Li₆O(AsO₄)Cl (F4̄3m); DFT-HSE06; calculated bandgap energy 5.87 eV
HgBe₇Te₈ (C2); G0W0 with spin-orbit coupling; calculated bandgap energy 2.66 eV
Dy7As3Se6 (P-31m); DFT-HSE06 (remark: 4f levels left out); calculated bandgap energy 0.83 eV
Li2Mg3BeIn2Te8 (P1); DFT-HSE06; calculated bandgap energy 2.52 eV
CsTlBr₄ (cesium tetrabromothallate) (P2₁/c); DD-RSH-CAM with spin-orbit coupling; calculated bandgap energy 4.07 eV
BeHfO₃ (Pnma); DFT-HSE06; calculated bandgap energy 6.10 eV
MnFe5Si4 (R-3m); DFT-r2SCAN; calculated bandgap energy 0.00 eV
MgZrN₂ (P3m1); DFT-HSE06; calculated bandgap energy 3.30 eV
Re5B2P (I4/mcm); DFT-r2SCAN; calculated bandgap energy 0.00 eV
BaGd₇Sc₈HO₁₅ (Cm); DFT-HSE06; calculated bandgap energy 0.60 eV
TaNbC₂ (Fd3̄m); DFT-r2SCAN; calculated bandgap energy 0.00 eV
K₆CdAs₂Se (R3̄m); DFT-HSE06; calculated bandgap energy 1.42 eV
Ti₁₀NbV₁₇S₄₈ (C2/m); DFT-HSE06; calculated bandgap energy 0.53 eV
CdTe (cadmium(II) telluride); r2SCANh; calculated bandgap energy 1.65 eV; vs experiment: band gap = 1.5 eV (bulk)
Ra₂Ba₂O(O₂)₃ (C2/m); DFT-HSE06; calculated bandgap energy 4.14 eV
chalcopyrite-type zinc germanium diphosphide; r2SCAN+rVV10; calculated bandgap energy 1.38 eV; vs experiment: band gap = 2.05 eV (experimental pseudodirect gap quoted from Landolt-Börnstein)
Ra₂Hf₆N₉ (P2₁/c); DFT-r2SCAN; calculated bandgap energy 0.00 eV
CuAu-ordered InGaSb₂; DFT-HSE06; calculated bandgap energy 0.40 eV; vs experiment: Ga0.5In0.5Sb (alloy, F-43m): band gap = 0.43 eV
Ca₂GeO₄ (dicalcium germanate) (Fd3̄m); DFT-r2SCAN; calculated bandgap energy 2.95 eV
2H-moly disulfide (P6₃/mmc); DFT-HSE06; calculated bandgap energy 1.47 eV
AlCrO₃ (R32); DFT-HSE06; calculated bandgap energy 5.07 eV
Sr₁₀Sb₂Te₇ (I4̄m2); an optimally tuned hybrid with spin-orbit coupling; calculated bandgap energy 1.34 eV
Rb₂HfTe₃ (C2/c); DFT-HSE06; calculated bandgap energy 1.78 eV
CuBS₂ (I4̄2d); an optimally tuned hybrid with spin-orbit coupling; calculated bandgap energy 2.94 eV; vs experiment: optical gap = 3.61 eV (at an unstated temperature, by diffuse reflectance, on a powder)
Ra₄RuO₆ (I4/mmm); DFT-r2SCAN; calculated bandgap energy 0.00 eV
PbSnP₂S₆ (P2₁); DFT-HSE06; calculated bandgap energy 2.60 eV
K₄Mg₂SiAs₄ (I4̄2m); DFT-HSE06; calculated bandgap energy 2.02 eV
Te₄O₉ (R3̄); r2SCAN+D4; calculated bandgap energy 2.85 eV
GdZr₆NbO₁₆ (P1); DFT-HSE06; calculated bandgap energy 4.88 eV
Bi₂ZnO₆ (P4₂/mnm); DFT-r2SCAN; calculated bandgap energy 0.00 eV; vs experiment: band gap = 1.8 eV (approximate, n-type conducting)
CdIn₂SnP₄ (I4̄); DD-RSH-CAM with spin-orbit coupling; calculated bandgap energy 1.18 eV
Y3NiAl3TiO12 (Ia-3); DFT-HSE06; calculated bandgap energy 4.09 eV